First-principles data

compound	space group	case	theory	result	experiment
TaFe6Ga	P4/mmm	-	PBEsol	a-axis lattice constant 3.550 Å; unit cell dimension c 7.592 Å; density ρ 10.16 g cm⁻³; mean NN distance 2.510 Å	-
KO3Ru	P21/c, No. 14	+0.5% biaxial strain in the (001) plane	HSE06	a-axis lattice constant 7.302 Å; lattice constant b 5.475 Å; unit cell dimension c 11.58 Å; density ρ 3.074 g cm⁻³; mean NN distance 1.956 Å; minimum first-shell coordination distance d_min of O 1.713 Å	-
AlCu2GaS4	I-4, No. 82	-	r2SCAN	a-axis lattice constant 5.308 Å; unit cell dimension c 10.48 Å; density ρ 3.959 g cm⁻³; mean NN distance 2.276 Å	-
TiTa2Si2	P4/mbm	-	r2SCAN	a-axis lattice constant 6.631 Å; unit cell dimension c 3.496 Å; density ρ 10.07 g cm⁻³; mean NN distance 2.505 Å	-
C10H9BrClNO2	P21, No. 4	at 2 GPa	HSE06+D3	a-axis lattice constant 5.737 Å; lattice constant b 7.370 Å; unit cell dimension c 11.11 Å; density ρ 2.064 g cm⁻³; mean NN distance 1.190 Å; minimum first-shell coordination distance d_min of C 1.079 Å	C10H9BrClNO2 (P21): a = 5.928, b = 7.668, c = 11.353 Å (single crystal, 110 K, single-crystal X-ray diffraction, on the paper's own axes)
CoGeSi	Pnma, No. 62	-1% uniaxial strain along [010]	r2SCAN	a-axis lattice constant 7.083 Å; lattice constant b 3.737 Å; unit cell dimension c 6.326 Å; density ρ 6.333 g cm⁻³; mean NN distance 2.303 Å; minimum first-shell coordination distance d_min of Co 2.252 Å	-
Ag5LaSe4	C2/m, No. 12	-	r2SCAN	a-axis lattice constant 8.636 Å; lattice constant b 14.39 Å; unit cell dimension c 4.403 Å; density ρ 6.717 g cm⁻³; mean NN distance 2.687 Å; conventional unit cell angle β 116.0 °	-
CoSe2	C2/m, No. 12	at 6 GPa	r2SCAN	a-axis lattice constant 17.61 Å; lattice constant b 3.490 Å; unit cell dimension c 4.758 Å; density ρ 7.388 g cm⁻³; mean NN distance 2.315 Å; minimum first-shell coordination distance d_min of Se 2.295 Å	CoSe2 (Pa-3) at ambient pressure: density = 7.1618 g/cm³ (300 K)
As4Ni2Pd2TiZr2	Pm, No. 6	-	r2SCAN	a-axis lattice constant 6.461 Å; lattice constant b 3.836 Å; unit cell dimension c 7.375 Å; density ρ 7.815 g cm⁻³; mean NN distance 2.480 Å; conventional unit cell angle β 90.77 °	-
SbInPAs	R3m	at 2 GPa	r2SCAN+rVV10	a-axis lattice constant 4.027 Å; unit cell dimension c 24.34 Å; density ρ 4.992 g cm⁻³; mean NN distance 2.593 Å; minimum first-shell coordination distance d_min of In 2.462 Å; d_max from In to its first coordination shell 2.739 Å	-
yavapaiite-type GeO8P2Sr	C2/m, No. 12	+1.2% biaxial strain in the (001) plane	r2SCAN	a-axis lattice constant 7.946 Å; lattice constant b 5.150 Å; unit cell dimension c 7.301 Å; density ρ 3.902 g cm⁻³; mean NN distance 1.646 Å; minimum first-shell coordination distance d_min of P 1.504 Å	-
Be2MgS5Zn2	R3m, No. 160	-	HSE06	a-axis lattice constant 3.694 Å; unit cell dimension c 45.94 Å; density ρ 3.059 g cm⁻³; mean NN distance 2.217 Å; minimum first-shell coordination distance d_min of Be 2.082 Å; d_max from Be to its first coordination shell 2.226 Å	-